Calculated properties

Calculations on B2 CoHf (space group Pm-3m, #221) with r²SCAN+rVV10 yield a density of states within about 0.4 eV of the Fermi level of 0.432 states/eV per atom, a spin polarisation near the Fermi level of 64.58 % and a largest spin moment on one atom of 1.403 μB.
Calculations on ordered AuBr1.5Cl0.5 (space group Pm, #6) (under 4 GPa pressure) with rVV10 yield a volume of 24 Å³/atom.
Calculations on B2CrMn (space group Amm2, #38) (using the WCrB2 cell parameters) with HSE06 (remark: doubtful: the cells may be in different spin or electronic states, so their differences needn't come from the stated change; without LO-TO splitting) yield a top optical phonon of 692 cm-1.
With vdW-DF-cx, we obtain for GaAl3SbAs3 (space group R3m) a calculated smallest direct gap of 0.750 eV.
Calculations on B2Nb (space group P63/mmc, #194) with LDA yield a density of states within about 0.4 eV of the Fermi level of 0.126 states/eV per atom.
Calculations on Pb2S2SeZn (space group C2/c, #15) with AM05 (remark: doubtful) yield a hole mass (harmonic mean over directions) of 0.334 m_e.
With r²SCAN, we obtain for Ca3Cl3P (space group Pm, #6) (using the Cd3PCl3 cell parameters) (remark: without LO-TO splitting) a top optical phonon of 375 cm-1.
With GFN1-xTB (tight binding), we obtain for rhombohedral graphite (C) (space group R-3m, #166) (-2.4% (0001) biaxial strain) a volume of 8 Å³/atom. Experimentally, unstrained C (R-3m) has a volume of 8.74 Å³/atom (diffraction).
With HSE06, we obtain for Be2Se4TeZn3 (space group R3m, #160) (-1% (11-20) biaxial strain) a volume of 21 Å³/atom.
Calculations on 2H-CSi (space group P63mc, #186) with optB88-vdW yield a calculated smallest direct gap of 4.018 eV. In the lab, CSi (3C, F-43m) shows a smallest direct gap of 6.0 eV (298 K).
Calculations on LaCu2InO4 (space group P-3m1) (+3% biaxial strain in the (0001) plane, other dimensions held) with r²SCAN yield a lowest optical phonon at the zone centre (negative if imaginary) of 35.86 cm⁻¹.
Calculations on Cu2NiO4Si (space group P2/m, #10) (uniaxial [001] strain of +1.6%) with LAK yield a net moment of 0.2 μB/atom.
With TASK, we obtain for cubic Mg2Si (uniaxial [001] strain of -2.4%) a calculated band gap of 0.6 eV. As measured, unstrained Mg2Si (Fm-3m) has a band gap of 0.78 eV (0 K).
Calculations on ordered Hg0.75Cd0.25Se0.25Te0.75 (space group Pmm2, #25) with SOGGA yield a shear modulus (Hill average) of 13.70 GPa, a Young's modulus (Hill average) of 37.32 GPa, a Poisson's ratio (Hill average) of 0.362, a longitudinal speed of sound in a polycrystal of 2.912 km/s, a transverse speed of sound in a polycrystal of 1.353 km/s and an elastic Debye temperature of 142.0 K.
Calculations on ordered K0.75Na0.25CN (space group Pm, #6) with PBEsol yield a volume of 35 Å³/atom.
Calculations on Se8SiV4 (space group F-43m, #216) with PBEsol+DMFT yield a calculated band gap of 0.0 eV.